Crystal  Symmetry  Functional  V/N [Å³/atom]  experiment
Hg2Li10S7  Fmm2  r2SCAN meta-GGA  18.2  -
PCl4  Cm  r2SCAN+D4  29.4  -
Co5P3O12  C2  r2SCAN meta-GGA  13.7  -
HAsO3  Cm  r2SCAN+rVV10  9.5  -
Fe2NaO4  Cm  r2SCAN meta-GGA  11.3  -
infinite-layer CuSrO2  P4/mmm  HSE06+D3  12.7  -
La2Cu2O5  Pbam  DFT (PBE)  12.7  volume 12.52 Å³/atom (296 K, diffraction)
FeLi2H4  I4/mmm  r2SCAN meta-GGA  7.2  -
Na3LiS2O8  C2  DFT (PBEsol)  14.5  -
Ni3Ti2Si  P6_3/mmc  r2SCAN meta-GGA  12.4  -
MgPb  P-6m2  r2SCAN meta-GGA  26.4  -
RbAlW2O8  P-1  PBE0  14.8  -